[r2SCAN] CsAuF6 (cesium hexafluoroaurate) (No. 148): unit-cell edge length a = 7.866 Å, lattice parameter c = 7.973 Å, density ρ = 5.176 g/cm3, average nearest-neighbor distance = 2.060 Å, smallest interatomic separation = 1.911 Å; vs observed: a = 7.81 Å (powder XRD)
[r2SCAN] HfSiC2 (No. 186): unit-cell edge length a = 3.299 Å, lattice parameter c = 22.19 Å
[r2SCAN] Ni4Co2Hf3Si6 (No. 12): unit-cell edge length a = 10.35 Å, b-axis lattice constant = 3.714 Å, lattice parameter c = 11.15 Å
[r2SCAN] Al5InAsSb5 (No. 156): unit-cell edge length a = 4.363 Å, lattice parameter c = 21.31 Å
[r²SCAN+rVV10] 1T-silicon ditelluride: unit-cell edge length a = 3.783 Å, lattice parameter c = 6.778 Å, density ρ = 5.599 g/cm3, average nearest-neighbor distance = 2.713 Å, average distance from Si to its 6 nearest neighbors = 2.713 Å; vs observed: SiTe2 (CdI2 type, P-3m1): density 4.39 g/cm³ (pycnometry)
[r2SCAN] NiCr2B2 (No. 71), point defect Co_Ni, on 1 of 7 sublattice sites: unit-cell edge length a = 3.025 Å, b-axis lattice constant = 4.349 Å, lattice parameter c = 6.583 Å, mean dopant-site bond length (CN = 4) = 1.989 Å, ΔV/V (per-atom volumes) = -0.096 %
[r2SCAN] Y3CuSnS7 (P63), P substituting for S (site 1 of 3), 1 in 14: unit-cell edge length a = 9.714 Å, lattice parameter c = 6.348 Å, mean shortest interatomic distance from the doping site = 2.390 Å, ΔV/V (per-atom volumes) = 0.960 %
[r2SCAN] Ni2CoSb (No. 123): unit-cell edge length a = 3.651 Å, lattice parameter c = 3.725 Å
[r²SCAN+D3(BJ)] ZnSb2Te (No. 160): unit-cell edge length a = 4.239 Å, lattice parameter c = 23.94 Å
[r²SCAN+rVV10] GeSb4STe6 (P-3m1), Hf substituting for Sb (next to 6 Te), 1 in 12: unit-cell edge length a = 4.239 Å, lattice parameter c = 23.36 Å, mean dopant-site bond length (CN = 6) = 2.909 Å, ΔV/V (per-atom volumes) = 0.218 %
[r2SCAN] GaInNAs (No. 156): unit-cell edge length a = 3.764 Å, lattice parameter c = 6.177 Å
[r2SCAN] AcCsS2 (No. 166), point defect P_S, on 1 of 14 sublattice sites: unit-cell edge length a = 4.500 Å, lattice parameter c = 24.31 Å, mean dopant-site bond length (CN = 3) = 3.109 Å, ΔV/V (per-atom volumes) = 0.673 %
[r²SCAN+D3(BJ)] Zr3TiSeTe7 (P3m1), I substituting for Te (site 6 of 7), 1 in 21: unit-cell edge length a = 3.905 Å, lattice parameter c = 26.61 Å, mean dopant-site bond length (CN = 3) = 2.996 Å, ΔV/V (per-atom volumes) = 0.748 %
[PBEsol] CrTiHf2C4 (No. 12): unit-cell edge length a = 10.23 Å, b-axis lattice constant = 3.137 Å, lattice parameter c = 5.385 Å, density ρ = 9.847 g/cm3, average nearest-neighbor distance = 2.161 Å, conventional-cell β = 99.77 deg
[PBEsol] MnGa (R-3m), Mo substituting for Mn (site 1 of 3), 1 in 13: unit-cell edge length a = 12.50 Å, lattice parameter c = 7.604 Å, mean dopant-site bond length (CN = 12) = 2.560 Å, ΔV/V (per-atom volumes) = 2.709 %
[r2SCAN] Sc4S3 (No. 65): unit-cell edge length a = 7.239 Å, b-axis lattice constant = 10.21 Å, lattice parameter c = 3.644 Å, density ρ = 3.403 g/cm3, average nearest-neighbor distance = 2.553 Å, average distance from S to its 6 nearest neighbors = 2.564 Å
[r2SCAN] In4MnCaS8 (No. 160), point defect Ga_In (4-fold site), on 1 of 8 sublattice sites (remark: not the ground state): unit-cell edge length a = 7.755 Å, lattice parameter c = 18.70 Å, mean dopant-site bond length (CN = 4) = 2.401 Å, ΔV/V (per-atom volumes) = -1.708 %
[r2SCAN] NiRu2B2 (No. 127): unit-cell edge length a = 5.362 Å, lattice parameter c = 3.350 Å
[r2SCAN] YNi4Al (Cmmm): unit-cell edge length a = 4.975 Å, b-axis lattice constant = 8.380 Å, lattice parameter c = 3.978 Å
[r2SCAN] kotulskite (PdTe) (P63/mmc), As substituting for Te, 1 in 24: unit-cell edge length a = 4.168 Å, lattice parameter c = 5.728 Å, mean dopant-site bond length (CN = 6) = 2.683 Å, ΔV/V (per-atom volumes) = -0.788 %
[r2SCAN] chalcopyrite copper gallium telluride, point defect Pt_Cu, on 1 of 8 sublattice sites: unit-cell edge length a = 6.023 Å, lattice parameter c = 12.10 Å, mean dopant-site bond length (CN = 4) = 2.600 Å, ΔV/V (per-atom volumes) = 0.361 %
[r2SCAN] ZrHfCS (No. 187), point defect F_C, on 1 of 8 sublattice sites: unit-cell edge length a = 3.423 Å, lattice parameter c = 12.17 Å, ΔV/V (per-atom volumes) = 1.576 %
[r2SCAN] AuKS3 (No. 15), point defect Sr_K, on 1 of 6 sublattice sites: unit-cell edge length a = 6.559 Å, b-axis lattice constant = 11.56 Å, lattice parameter c = 7.222 Å, mean dopant-site bond length (CN = 5) = 3.027 Å, ΔV/V (per-atom volumes) = -0.436 %
[r2SCAN] Sr2O5I (C2): unit-cell edge length a = 10.81 Å, b-axis lattice constant = 4.817 Å, lattice parameter c = 6.755 Å, density ρ = 4.321 g/cm3, average nearest-neighbor distance = 2.039 Å, conventional-cell β = 123.4 deg